monoclinic TlInPbBr₂I₂ in Cm by DFT-PBEsol → electron effective mass 0.54 electron masses
tetragonal K₂NbRuO₆ in P4/mmm by r²SCAN+SOC → magnetic moment 0.27 μB per atom
rhombohedral ZnHgTi₂O₆ in R3, +2.4% uniaxial deformation along [0001] by DFT-r2SCAN (remark: without LO-TO splitting) → highest zone-center phonon 693 cm⁻¹
tetragonal LuZnNO in P4/mmm by PET-OMat-S (machine-learned potential) → shear modulus (Hill average) 108.5 GPa, Young's modulus (Hill average) 265.6 GPa, elastic constant C11 267.3 GPa, elastic constant C12 56.83 GPa, elastic constant C13 108.5 GPa, elastic constant C33 417.6 GPa
tetragonal Mg₂ZrIn in P4/mmm by DFT-PBEsol → phonon-limited resistivity at 300 K 16.8 μΩ cm
triclinic CuSnF₆ in P1̄, -4.5% uniaxial deformation along [010] by DFT-HSE06 → magnetic moment 0.12 μB per atom
hexagonal beryllium in P6₃/mmc, +5.4% [0001]/[112̄0] shear strain by DFT-r2SCAN → mean distance to the nearest neighbour 2.162 Å, shortest distance from Be to its first shell of neighbours 2.162 Å, longest distance from Be to its first shell of neighbours 2.267 Å
AgCuAsO4 in I-4, +1.5% shear strain between [100] and [001] by DFT-HSE06 (remark: doubtful: it relaxed to a cell whose proportions differ from the given one's by over 8%) → lowest optical phonon at the zone centre (negative if imaginary) 65.61 cm⁻¹
3C-silicon carbide in F4̄3m, (111) in-plane biaxial strain of +1% by GFN1-xTB (tight binding) → volume 11.5 Å³ per atom; vs measured: unstrained SiC (F-43m): volume = 10.35 Å³/atom (diffraction)
SrMg3SnN4 in Cm by SevenNet-0 (machine-learned potential) → bulk modulus 97 GPa
monoclinic Ge₂MnTe₄ in C2/m by MACE-MPA-0 (machine-learned potential) → formation energy -0.12 eV per atom
TiHf2B6 in P6/mmm by DFT-r2SCAN → volume 9.5 Å³ per atom